DFT results

| Compound | Space group | Case | Method | Remark | Result | measured |
|---|---|---|---|---|---|---|
| TlGaGe<sub>2</sub>Te<sub>2</sub> | R3m | - | r²SCAN+rVV10 | doubtful: it includes the strain energy of another functional's geometry | ΔH<sub>f</sub> -0.1 eV per atom | - |
| TaTeF2 | P4/mmm | neutral Ta vacancy, 32-atom cell | r2SCAN | - | N(E) within ~0.4 eV of E<sub>F</sub> 0.435 states/eV per atom | - |
| Ti<sub>3</sub>CN<sub>2</sub> | P-3m1 | boron atom occupying a nitrogen lattice site, dopant: B, 25% | LAK | doubtful: the cell isn't fully relaxed | N(E) within ~0.4 eV of E<sub>F</sub> 0.336 states/eV per atom | - |
| GeSi<sub>2</sub>N<sub>4</sub>(010) surface | P2<sub>1</sub>/m | film thickness 4.4 Å | HSE06@PBE | - | VBM depth below vacuum 6.7 eV | - |
| NiCu<sub>2</sub>(001) surface | I4/mmm | film thickness 21.1 Å | PBE | doubtful | N(E) within ~0.2 eV of E<sub>F</sub> 0.656 states/eV per atom | - |
| BeGeAs<sub>2</sub>(11-20) surface | R3m | film thickness 7.6 Å | LDA | - | VBM depth below vacuum 5.1 eV | - |
| SiGe<sub>3</sub>S<sub>8</sub> | C2 | neutral sulfur-site vacancy (site 2 of 4), pure-element reservoirs, 24-atom supercell | optB86b-vdW | doubtful: it includes the strain energy of another functional's geometry | ΔE<sub>f</sub> 2.2 eV | - |
| GeBi2Te4 | R-3m | sheet, 2 layers | PBEsol | - | VBM depth below vacuum 5.0 eV | - |
| Cd<sub>4</sub>Zn<sub>2</sub>S<sub>5</sub>Se | P1 | neutral sulfur-site vacancy (site 3 of 5), 24 atoms/cell | HSE06@PBE | - | calculated largest spacing between adjacent energy levels near the Fermi level 2.139 eV; calculated HOMO-LUMO energy gap ΔE<sub>HL</sub> 2.139 eV | - |
| In<sub>3</sub>PAsSb(010) surface | Imm2 | film thickness 8.9 Å | r2SCAN | - | conduction band minimum below the vacuum level 4.0 eV | - |
| W<sub>2</sub>S<sub>3</sub>Se | Pmm2 | bismuth atom occupying a selenium lattice site, 1 out of 4 | SCAN | doubtful: the moment doesn't fit the electron count, so bands are partly filled on this k-mesh | cell spin magnetic moment 0.815 μB; largest local magnetic moment (spin contribution) 0.161 μB | - |
| CdSiBi2 | I-42d | (110) surface, 6.9 Å film | r2SCAN | - | average nearest-neighbor distance 2.711 Å; film thickness measured between the outermost atomic centers 5.590 Å; separation of the closest pair of atoms 2.603 Å | - |
| WO<sub>2</sub> | P6<sub>3</sub>/mmc | atomically thin sheet, number of layers: 2 | PBE0@PBE | - | calculated E<sub>g</sub>^dir 3.107 eV | - |
| CaCo<sub>2</sub>As<sub>2</sub> | I4/mmm | copper atom occupying a cobalt lattice site, 1 out of 10 | PBEsol | - | N(E) within ~0.4 eV of E<sub>F</sub> 0.662 states/eV per atom; near-E<sub>F</sub> spin polarization -1.63 %; cell spin magnetic moment 5.316 μB; largest local magnetic moment (spin contribution) 0.607 μB | - |
| PbSnSSe | R3m | (11-20) surface, 6.3 Å film | LDA | - | calculated E<sub>g</sub>^dir 0.650 eV | - |
| TaMoS<sub>4</sub> | P-6m2 | -1.2% biaxial strain in the (0001) plane | LDA | - | N(E) within ~0.4 eV of E<sub>F</sub> 0.336 states/eV per atom | - |
| Ge<sub>7</sub>Si<sub>3</sub> | R3m | neutral germanium-site vacancy (site 5 of 7), germanium-rich, 40 atoms/cell | PBE | doubtful | ΔE<sub>f</sub> 2.2 eV | - |
| Ge3N4 | I-43d | S substituting for N, 1 in 16 | SevenNet-l3i5 (machine-learned potential) | - | substitution energy 1.7 eV | - |
| TaNb<sub>3</sub>C<sub>4</sub>(11-20) surface | R-3m | film thickness 7.9 Å | PET-OMat-S (machine-learned potential) | - | specific surface energy 2.8 J m-2 | - |
| α-Sc(10-10) surface | - | film thickness 5.7 Å | PBE | - | work function 3.5 eV | Sc (P63/mmc): work function = 3.5 eV |
| C49 ZrSi<sub>2</sub> | - | neutral interstitial boron atom, 30 atoms/cell | PBE | - | N(E) within ~0.4 eV of E<sub>F</sub> 0.376 states/eV per atom | - |
| BiBr<sub>3</sub> | P-31m | atomically thin sheet, 1-layer | PBE+D3(BJ) | doubtful | hole eff. mass (directional harmonic avg.) 2.395 m_e | - |
| Cu<sub>4</sub>BiAsP<sub>2</sub>S<sub>4</sub> | Pm | - | LDA | doubtful: it includes the strain energy of another functional's geometry | ΔH<sub>f</sub> -0.2 eV per atom | - |
| YAgTe<sub>2</sub>(100) surface | P-42<sub>1</sub>m | film thickness 13.8 Å | PBEsol | - | specific surface energy 0.5 J m-2 | - |